Computed values

- PtIrMg4Si2 (space group P-6m2, #187), constrained to the Mg4IrPtAl2 lattice: r2SCAN+SOC calculated band gap 0.00 eV
- Ba2SrO3 (space group Immm), +3% uniaxial strain along [010]: HSE06 hybrid DFT calculated band gap 3.75 eV
- HfSSe (space group P3m1), -2.4% biaxial strain in the (0001) plane, other dimensions held: HSE06+D3(BJ) calculated band gap 0.37 eV
- LaYBi2 (space group C2/m): HISS calculated band gap 0.00 eV
- AlN (space group F-43m, #216), +2% biaxial (001) strain at constant perpendicular cell length: HSE03 calculated band gap 4.18 eV [observed: unstrained AlN (zinc blende, F-43m): band gap = 5.34 eV (indirect)]
- Ti2Pr2O5S2 (space group I4/mmm, #139): PBEsol+SOC calculated band gap 0.00 eV
- HfS2Br2 (space group P-1): HSE06+D3 calculated band gap 2.55 eV
- Al2NP (space group P-4m2, #115), uniaxially strained by -0.8% along [100]: DFT (PBEsol) calculated band gap 0.00 eV
- Mg3NBi (space group Pm-3m, #221), at 20 GPa: r2SCAN50 calculated band gap 3.92 eV
- RbTl2CO3F (space group P21/m): r2SCAN meta-GGA calculated band gap 3.39 eV
- BeK2GeTe4 (space group I-4, #82), ε_biax = +3% in the (001) plane: DD-r2SCANH calculated band gap 1.73 eV
- Sc3LaAl8 (space group P3m1): r2SCAN meta-GGA calculated band gap 0.00 eV
- K2TlCl3 (space group Immm), +1% biaxial strain in the (100) plane: HSE06 hybrid DFT calculated band gap 4.91 eV
- Ba2NF (space group R-3m, #166), ε_biax = +2.4% in the (0001) plane: DFT (PBEsol) calculated band gap 0.86 eV
- ordered Cd0.25Zn0.75S (space group Amm2, #38), ε_biax = -1.6% in the (001) plane: DFT-LDA calculated band gap 1.60 eV [observed: Cd0.25Zn0.75S (alloy, P63mc): band gap = 3.2 eV (film, optical absorption)]
- Pt3YP (space group P4mm, #99), ε_biax = -3% in the (001) plane: optB86b-vdW calculated band gap 0.00 eV
- antiperovskite Mg3NAs: DD-r2SCANH calculated band gap 2.53 eV
- HfMnH6 (space group R-3m, #166): HSE06 hybrid DFT calculated band gap 0.00 eV
- Co2Si (space group Fm-3m, #225): OFR2 calculated band gap 0.00 eV [observed: Co2Si (Pnma): band gap = 0 eV (metallic, no gap)]
- ordered Ca2NCl0.5I0.5 (space group P-6m2, #187), uniaxially strained by -2% along [11-20]: GW (G0W0@r2SCAN) calculated band gap 3.76 eV
- ordered In0.2Ga0.4Al0.4Sb (space group I-4m2, #119): HSE06 hybrid DFT calculated band gap 0.97 eV
- ordered CdS0.375Se0.125Te0.5 (space group P3m1, #156): GLLB-SC calculated band gap 0.66 eV
- ordered Au2SnSe1.5S0.5Te (space group P1, #1), constrained to the Ag4Sn2Se3STe2 lattice: HSE06 hybrid DFT calculated band gap 1.56 eV
- ordered Ga0.25Al0.75N (space group Amm2, #38), ε_biax = -1% in the (001) plane: HSE06 hybrid DFT calculated band gap 4.35 eV [observed: Ga0.25Al0.75N (alloy, wurtzite, P63mc): band gap = 5.25 eV (film, 300 K, deep-UV photoluminescence)]
- SrTiSi2O7 (space group Cmcm), +1.5% uniaxial strain along [001]: evGW0@r2SCAN calculated band gap 7.58 eV
- Cd3PBrI2 (space group Pm, #6), uniaxially strained by +0.75% along [010]: DSH calculated band gap 2.90 eV
- ordered BaS0.2Se0.8 (space group Immm, #71): HSE06 hybrid DFT calculated band gap 2.86 eV
- WMnBaO6 (space group P312, #149), uniaxially strained by -1% along [11-20]: HSE06 hybrid DFT calculated band gap 3.75 eV
- CsCl-type RuTi, uniaxially strained by -4.5% along [111]: r2SCAN meta-GGA calculated band gap 0.00 eV [observed: unstrained RuTi (B2, Pm-3m): band gap = 0 eV (a metal, no gap)]
- SnMgTe2 (space group R-3m, #166), at 2 GPa: HISS calculated band gap 0.00 eV
- N2H8AtCl (space group F-43m, #216): HSE06 hybrid DFT calculated band gap 4.61 eV
- BaAsSi (space group P-6m2, #187): sX-LDA calculated band gap 0.00 eV